Simulation summary

Q: What does DFT (PBEsol) give for gold aluminum sulfide (AuAlS2) (I4/mcm) (lattice fixed to that of InAlS2)?
A: The lowest optical phonon frequency at Γ (imaginary shown as negative) is -173.8 1/cm.

Task: estimate the PET-MAD-S 1.6 (machine-learned potential) result for intermetallic Y2Zn6In (P-3m1).
Answer: lowest optical phonon frequency at Γ (imaginary shown as negative) 85.67 1/cm

Q: What does HSE06 hybrid DFT give for Ag2Ga2STe3 (C2) (at 1.5 GPa)?
A: The lowest optical phonon frequency at Γ (imaginary shown as negative) is 28.77 1/cm.

Q: What does r2SCAN meta-GGA give for aluminum gallium nitride (AlGaN2) (R3m) ((0001) biaxial strain, ε = +1.6%)?
A: The lowest optical phonon frequency at Γ (imaginary shown as negative) is 119.0 1/cm, the average ε_∞ is 4.884, the zero-frequency electronic refractive index (directional average) is 2.210 and the birefringence (n_e − n_o) is -0.033.
When Al0.5Ga0.5N (alloy, P63mc) is measured, the electronic permittivity is 4.4 (film, in the basal plane, infrared ellipsometry).